Computed values

Q: What does r2SCAN meta-GGA give for Ag2GaBS4 in I-4?
A: The highest mode slope is 10.0 cm-1/GPa, the highest mode Gruneisen parameter is 1.34, the least Gruneisen parameter of modes from 50 cm-1 is 0.63 and the bulk modulus is 81 GPa.

Q: What does r2SCAN meta-GGA give for Cs2Ni3S4 in Fmmm (at 600 K)?
A: The lattice thermal conductivity within one 100 nm grain (a) is 1.9 W/(m K), the lattice thermal conductivity within one 100 nm grain (b) is 1.7 W/(m K) and the lattice thermal conductivity within one 100 nm grain (c) is 0.21 W/(m K).

Task: estimate the r2SCAN meta-GGA result for face-centered cubic Pb.
Answer: electron phonon coupling lambda 1.63, superconducting temperature 6.7 K, superconducting temperature anisotropic 7.0 K, superconducting temperature by McMillan's formula 6.2 K, superconducting temperature by Allen and Dynes formula 6.9 K and superconducting gap 1.3 meV
In the lab, Pb (Fm-3m) shows an electron–phonon coupling constant of 1.55 (inversion of superconducting tunnelling spectra) and a superconducting temperature of 7.18 K (zero field).

Q: What does PBEsol+SOC give for Y3NiPt2Zn3 in P-62m?
A: The resistivity rise at 300 K is 0.35 % per K, the resistivity at 77 K is 9.9 μΩ cm, the resistivity of 8nm wire along best of three axes at 300 K is 36 μΩ cm, the current weighted mean free path at 300 K is 3.7 nm, the Drude lifetime at 300 K is 7.4 fs and the electronic thermal conductivity by Wiedemann Franz at 300 K is 14 W/(m K).

Task: estimate the HSE06+SOC result for electrons in Ga2SbP in P-4m2.
Answer: highest power factor over relaxation time (with a coefficient of at least 100 microvolt per K, 300 K) 4.1 ×10¹⁰ W/(m K² s) and highest power factor over relaxation time (with a coefficient of at least 100 microvolt per K, 600 K) 14 ×10¹⁰ W/(m K² s)

Task: estimate the r2SCAN meta-GGA result for Sm4Ge3S12 in R3c (at 300 K).
Answer: median free path (heat carriers) 3.9 nm, median speed (heat carriers) 1.6 km/s and median lifetime (heat carriers) 2.5 ps

Task: estimate the r2SCAN meta-GGA result for MgO6V2 in No. 38.
Answer: static dielectric constant 12.0

Q: What does r2SCAN+SOC give for electrons in Ba3Hf2O5S2 in No. 139?
A: The Seebeck coefficient at 900 K (doping 1e+18 per cm³) is -679 μV/K, the Seebeck coefficient at 900 K (doping 1e+19 per cm³) is -481 μV/K, the Seebeck coefficient at 900 K (doping 1e+20 per cm³) is -286 μV/K and the Seebeck coefficient at 900 K (doping 1e+21 per cm³) is -122 μV/K.